Computed values

Crystal  Space group  System  experiment  Method  Remark  Result
NbZrVN3  Fmm2  -  -  DFT (PBE)  -  electronic density of states near the Fermi level (within about 0.4 eV) 0.468 states/eV per atom; highest spin moment of any atom 1.037 μB
In3Ga2As2Sb3  Cm  -  -  SevenNet-l3i5 (machine-learned potential)  -  atomic volume 31.0 Å³ per atom
Ni2AsSb  P-6m2  at 8 GPa  -  r2SCAN+SOC  -  electronic density of states near the Fermi level (within about 0.2 eV) 0.393 states/eV per atom; mean carrier speed at the Fermi energy 6.644 10⁵ m/s
Mg2Al5  I4/mmm  on the lattice of In2Al5  -  r2SCAN+rVV10  -  electronic density of states near the Fermi level (within about 0.2 eV) 0.374 states/eV per atom
ZnCdCu2F8  I422  -  -  r2SCAN meta-GGA  -  highest spin moment of any atom 0.766 μB
SnGeO4  P21/c  +0.5% biaxial strain in the (001) plane  -  HSE06@PBE  -  computed direct gap E_g,dir 2.387 eV
Ni6BGa2  P-62m  on the lattice of Ni6BSi2  -  DFT (PBE)  -  mean nearest-neighbour distance 2.212 Å; average distance from the Ga site to its 9 nearest neighbors 2.393 Å
BaSrHfPbO6  F-43m  -  -  r2SCAN meta-GGA  without LO-TO splitting  maximum zone-center phonon frequency (no LO-TO splitting) 787 1/cm
SiGe  Pmma  -3% biaxial strain in the (010) plane  -  AM05  -  elastic strain energy 22.31 meV/atom; half-trace of the in-plane stress tensor (compression negative) -5.498 GPa
SiSn  P63/mmc  -  -  DFT (PBE)  -  formation energy per atom 0.45 eV per atom
NiO  -  2D sheet, +1% biaxial strain in its plane  -  PW91  -  magnetization M 0.60 Bohr magnetons per atom
HfTa2NbC4  P2/m  -  -  PET-OMAD-S (machine-learned potential)  without LO-TO splitting  maximum zone-center phonon frequency (no LO-TO splitting) 711 1/cm
TiO2-B  -  at 4 GPa  TiO2 (P42/mnm) at ambient pressure: volume = 10.41 Å³/atom (diffraction)  PET-OMat-S (machine-learned potential)  -  atomic volume 12.0 Å³ per atom
CaSrSn2O6  I-42m  -  -  DFT (PBE)  -  lowest zone-center optical phonon frequency (negative if imaginary) -141.6 1/cm
Cd3ZnS4  P3m1  -  -  PBE0@PBE  -  computed VBM–CBM gap 3.01 eV
CuSnO2  P4mm  -3% uniaxial strain along [100], other dimensions held  -  PW91  -  electronic density of states near the Fermi level (within about 0.2 eV) 0.382 states/eV per atom; mean carrier speed at the Fermi energy 3.733 10⁵ m/s
NaBiHf2O6  R3  on the lattice of NaBiTi2O6  -  r2SCAN+rVV10  -  effective mass of electrons 0.53 m_e
PbFCl  P63/mmc  -1% uniaxial strain along [0001]  -  DFT (PBE)  -  effective mass of electrons 0.61 m_e
MnFeCo2  P2/m  -  -  r2SCAN meta-GGA  doubtful: it includes the strain energy of another functional's geometry  formation energy per atom -0.07 eV per atom
InAgO  F-43m  -  -  DFT (PBE)  -  atomic volume 17.3 Å³ per atom
CrMnO4  Cmmm  at 15 GPa  -  DFT (PBE)  -  electronic density of states near the Fermi level (within about 0.2 eV) 0.325 states/eV per atom; degree of spin polarisation around E_F -69.45 %; highest spin moment of any atom 2.232 μB
HfTaGa4  Pmmm  -  -  PET-OMat-S (machine-learned potential)  -  formation energy per atom -0.13 eV per atom
Tl6Sb5Bi  P-4m2  -  -  optB88-vdW  -  formation energy per atom 0.20 eV per atom
TaNbC2  P3m1  -  -  DFT (PBE)  -  atomic volume 11.2 Å³ per atom
Li3AuB4C4  P2/m  -  -  DFT (PBE)  -  calculated density 4.933 g/cm³; mean nearest-neighbour distance 1.817 Å; lattice parameter a 4.790 Å; b-axis length 2.785 Å; cell parameter along the c axis 7.959 Å; lattice parameter β (conventional cell) 101.5 degrees
SnSi2  C2/m  +1% uniaxial strain along [001]  -  DFT (PBE)  -  electronic density of states near the Fermi level (within about 0.4 eV) 0.158 states/eV per atom; elastic strain energy 0.629 meV/atom; uniaxial stress (tension positive) 0.830 GPa
AuAg12In3  Pmmm  -  -  r2SCAN meta-GGA  -  electronic density of states near the Fermi level (within about 0.4 eV) 0.281 states/eV per atom
BiSbTe3  Cm  -  -  MACE-MPA-0 (machine-learned potential)  doubtful: it includes the strain energy of another functional's geometry  energy relative to the P2/m ordering -1.155 meV/atom
CdO  Fm-3m  -  bulk modulus = 140 GPa  CHGNet 0.3.0 (machine-learned potential)  -  bulk elastic modulus 104 GPa
Pt2Ni6GeSi7  Pm  at 15 GPa  -  DFT (PBE)  -  longest center-to-vertex distance in the Ni coordination polyhedron 2.778 Å; ΔV/V_0 -7.379 %
monoclinic ZrO2  -  +3.6% shear strain between [010] and [001]  unstrained ZrO2 (monoclinic, P21/c): smallest direct gap = 5.3 eV (electron energy loss spectroscopy)  HSE06@PBE  -  computed direct gap E_g,dir 5.621 eV
Zn3SiO5  P4/nmm  +0.5% biaxial strain in the (001) plane  -  PBE0@PBE  -  computed direct gap E_g,dir 4.151 eV